* cubic Mn-Co-Al compound MnCo2Al (Fm-3m, No. 225): vdW-DF2 atomic volume 12.1 Å^3/atom
* tetragonal Mn-Fe-In compound MnFeIn2 (P4/mmm, No. 123): r2SCAN atomic volume 17.4 Å^3/atom
* monoclinic Ba-Cu compound Ba2Cu (C2/m, No. 12): PBEsol atomic volume 37.0 Å^3/atom
* monoclinic FO3SeY (P2_1/m, No. 11), +0.75% uniaxial strain along [100]: r2SCAN+D3(BJ)-ATM atomic volume 16.6 Å^3/atom
* orthorhombic Sc-Ni-Al compound ScNiAl2 (Cmcm, No. 63): r2SCAN atomic volume 15.8 Å^3/atom
* hexagonal C2PSeTi4 (P-6m2, No. 187): vdW-DF3-opt2 atomic volume 12.8 Å^3/atom
* monoclinic Be2S3SeZn2 (C2, No. 5): PBEsol atomic volume 17.2 Å^3/atom
* tetragonal FNS (P-42_1c, No. 114): vdW-DF3-opt1 atomic volume 14.2 Å^3/atom
* orthorhombic ZrS (zirconium sulfide) (Cmcm, No. 63): r2SCAN atomic volume 17.7 Å^3/atom [observed: ZrS (P4/nmm): volume = 19.88 Å³/atom (diffraction)]
* Ga5Sb2As3 (I-4m2): TM (remark: doubtful: the cell isn't fully relaxed) atomic volume 24.7 Å^3/atom
* tetragonal Cu4As (copper arsenide) (I4/m, No. 87): MACE-MPA-0 (machine-learned potential) atomic volume 12.9 Å^3/atom
* rocksalt GeSe (Fm-3m, No. 225): r2SCAN atomic volume 22.2 Å^3/atom [observed: GeSe (Pnma): volume = 22.57 Å³/atom (diffraction)]
* tetragonal Pt-Cu-In compound Pt2CuIn (P4/mmm, No. 123): MS1 atomic volume 15.1 Å^3/atom
* trigonal Ba3OS2 (P-3m1, No. 164): LAK atomic volume 29.5 Å^3/atom
* cubic W-Al compound WAl (Fd-3m, No. 227): vdW-DF3-opt1 atomic volume 15.0 Å^3/atom
* hexagonal AlHPRb (P6_3mc, No. 186), +3% biaxial strain in the (0001) plane: rev-vdW-DF2 atomic volume 22.7 Å^3/atom
* gurimite (Ba3O8V2), +1.5% uniaxial strain along [1-100]: PET-OMAD-S (machine-learned potential) atomic volume 15.7 Å^3/atom [observed: unstrained Ba3O8V2 (R-3m): volume = 15.79 Å³/atom (diffraction)]
* GaAlPSb (P-4m2): r2SCAN atomic volume 24.5 Å^3/atom
* tetragonal V2Te (vanadium telluride) (P4/nmm, No. 129): vdW-DF3-opt1 atomic volume 17.9 Å^3/atom
* tetragonal TaTiNi2Ge4 (tantalum titanium nickel germanide) (P4mm, No. 99), at 10 GPa: LDA atomic volume 13.3 Å^3/atom
* orthorhombic Au-Cu compound Au3Cu (Cmmm, No. 65): PBEsol atomic volume 15.8 Å^3/atom [observed: Au3Cu (Pm-3m): volume = 17.07 Å³/atom (diffraction)]
* trigonal Ga3InPSb3 (P3m1, No. 156), -2% uniaxial strain along [1-100]: PET-OMAD-S (machine-learned potential) atomic volume 27.5 Å^3/atom
* MgCd3SeTe3 (R3m): LDA atomic volume 31.4 Å^3/atom
* V7W (I4/mmm): PET-OMat-S (machine-learned potential) atomic volume 13.8 Å^3/atom